DFT results

At the BEEF-vdW level, FrPtH [Cmcm] (remark: without LO-TO splitting) shows a maximum zone-center phonon frequency (no LO-TO splitting) of 1561 cm-1.
According to SevenNet-0 (machine-learned potential), Na2Cu2ZrSe4 [C2/m] (remark: without LO-TO splitting) has a maximum zone-center phonon frequency (no LO-TO splitting) of 188 cm-1.
At the AM05 level, GaAs [P42/mnm] (remark: without LO-TO splitting) shows a maximum zone-center phonon frequency (no LO-TO splitting) of 278 cm-1. In experiments on GaAs (F-43m), the highest zone-centre phonon is 268.2 cm⁻¹ (far-infrared ellipsometry).
At the GGA-PBEsol level, LiZrRhGe [F-43m] (remark: without LO-TO splitting) shows a maximum zone-center phonon frequency (no LO-TO splitting) of 406 cm-1.
According to LDA, β-PbO2 [P42/mnm] (uniaxially strained by -1.5% along [100]) (remark: doubtful: the cells may differ in a second way, such as a distortion that only some of them made, so their differences needn't come from the stated change; without LO-TO splitting) has a maximum zone-center phonon frequency (no LO-TO splitting) of 662 cm-1. Measurements on unstrained PbO2 (P42/mnm) find a highest zone-centre phonon of 653 cm⁻¹ (Raman).
At the HSE level, Zr2Sn [P63/mmc] (remark: without LO-TO splitting) shows a maximum zone-center phonon frequency (no LO-TO splitting) of 227 cm-1.
According to r²SCAN, Sc2SnAs [R-3m] (remark: without LO-TO splitting) has a maximum zone-center phonon frequency (no LO-TO splitting) of 267 cm-1.
According to MACE-MPA-0 (machine-learned potential), SrCaAuP [F-43m] (remark: without LO-TO splitting) has a maximum zone-center phonon frequency (no LO-TO splitting) of 145 cm-1.
According to r²SCAN, SrB2S4 [Cccm] (remark: without LO-TO splitting) has a maximum zone-center phonon frequency (no LO-TO splitting) of 794 cm-1.
At the GGA-PBEsol level, Zr2Nb2CO3 [Cmmm] (remark: without LO-TO splitting) shows a maximum zone-center phonon frequency (no LO-TO splitting) of 669 cm-1.
At the HSE12 level, L12 VRh3 (remark: without LO-TO splitting) shows a maximum zone-center phonon frequency (no LO-TO splitting) of 253 cm-1.
At the r2SCAN+D3(BJ) level, Cu2Bi2O2SSe [P4mm] (+2.4% strain along [001], no Poisson relaxation) (remark: without LO-TO splitting) shows a maximum zone-center phonon frequency (no LO-TO splitting) of 436 cm-1.
According to r²SCAN, CdPtH6 [R-3] (constrained to the PdPtH6 lattice) (remark: without LO-TO splitting) has a maximum zone-center phonon frequency (no LO-TO splitting) of 2212 cm-1.
At the PET-OMat-S+D3(BJ) (machine-learned potential) level, ordered In0.125Al0.875As0.625Sb0.375 [R3m] (remark: without LO-TO splitting) shows a maximum zone-center phonon frequency (no LO-TO splitting) of 372 cm-1.
At the GGA-PBEsol level, polar orthorhombic ZrO2 (+0.5% equibiaxial strain in (010)) (remark: without LO-TO splitting) shows a maximum zone-center phonon frequency (no LO-TO splitting) of 710 cm-1. As measured, unstrained ZrO2 (monoclinic, P21/c) has a highest zone-centre phonon of 757 cm⁻¹ (highest Raman-active mode, Raman spectroscopy).
At the GGA-PBEsol level, CaZnOTe [P63mc] (remark: without LO-TO splitting) shows a maximum zone-center phonon frequency (no LO-TO splitting) of 570 cm-1.